Q: What does HSE06 give for a sheet of VPt3S4Se4 (remark: doubtful)?
A: The electron affinity is 5.08 eV.

Task: estimate the HSE06 result for a neutral C interstitial (C<sub>i</sub>) in monoclinic Zn<sub>8</sub>Ag<sub>4</sub>La (C2/m) (cell size N<sub>atoms</sub> = 26).
Answer: mean density of states in a window of roughly ±0.4 eV centred on E<sub>F</sub> 0.347 states/eV per atom

Q: What does vdW-DF-cx give for monoclinic W<sub>5</sub>MoS<sub>3</sub>Te<sub>9</sub> (Cm) (large pair separation) (remark: doubtful: it includes the strain energy of another functional's geometry)?
A: The defect–defect interaction energy (negative if attractive) is -0.001 eV.

Q: What does vdW-DF3-opt2 give for a Bi substitutional on Li (Bi<sub>Li</sub>) in antifluorite Li<sub>2</sub>O (site fraction 1/32) (remark: doubtful)?
A: The calculated widest DOS gap near the Fermi level E<sub>F</sub> is 1.676 eV.
As measured, undoped Li2O (Fm-3m) has a band gap of 8.0 eV.

Q: What does SevenNet-l3i5 (machine-learned potential) give for the neutral Hf vacancy (V<sub>Hf</sub>) (next to 3 S and 3 Se) in a sheet of Hf<sub>2</sub>S<sub>3</sub>Se (36-atom simulation cell, with respect to the elemental phases)?
A: The formation enthalpy is 7.21 eV.

Task: estimate the LDA result for a neutral As interstitial (As<sub>i</sub>) in tetragonal NpAsS (P4/nmm) (cell size N<sub>atoms</sub> = 24).
Answer: mean density of states in a window of roughly ±0.4 eV centred on E<sub>F</sub> 1.792 states/eV per atom, spin polarization ratio near the Fermi energy 84.19 %, net spin magnetic moment per cell 27.54 μB and maximum spin magnetic moment on a single atom 3.209 μB

Q: What does r2SCAN give for a Li substitutional on Ag (Li<sub>Ag</sub>) (10-fold site) in triclinic Ga<sub>4</sub>Ag<sub>8</sub>Sr (P-1) (site fraction 1/16)?
A: The lattice parameter along the a axis is 5.276 Å, the lattice parameter b is 7.184 Å, the c-axis lattice parameter is 7.184 Å, the ⟨d⟩ from the doped site to its 10 NNs is 2.806 Å and the per-atom volume change ΔV/V<sub>0</sub> is -0.597 %.

Task: estimate the AM05 result for Pd3AgCu2Au2In4 (P3m1) (remark: doubtful: it includes the strain energy of another functional's geometry).
Answer: formation energy from the elements -0.21 eV atom⁻¹

Task: estimate the LDA result for a Bi substitutional on Sb (Bi<sub>Sb</sub>) in rock-salt NpSb (site fraction 1/16).
Answer: mean density of states in a window of roughly ±0.4 eV centred on E<sub>F</sub> 3.747 states/eV per atom, spin polarization ratio near the Fermi energy 94.40 %, net spin magnetic moment per cell 62.61 μB and maximum spin magnetic moment on a single atom 3.590 μB

Task: estimate the r2SCAN result for a neutral Sb vacancy (site 3 of 4) in FeNiSb6 (C2/m) (32-atom cell).
Answer: average outward displacement of the defect's nearest neighbors 0.090 Å and maximum host-atom displacement 0.419 Å

Task: estimate the SevenNet-l3i5 (machine-learned potential) result for tetragonal InZn<sub>2</sub>AuLa (I-4m2).
Answer: elastic stiffness constant C<sub>44</sub> 23.58 GPa, ν<sub>VRH</sub> 0.385, polycrystalline longitudinal sound velocity 3.259 km s⁻¹, transverse sound velocity v<sub>t</sub> of the polycrystalline aggregate 1.407 km s⁻¹ and Debye temperature Θ<sub>D</sub> from the average sound velocity 169.5 K

Q: What does r2SCAN give for triclinic InCa<sub>5</sub> (P-1)?
A: The mean density of states in a window of roughly ±0.4 eV centred on E<sub>F</sub> is 0.819 states/eV per atom.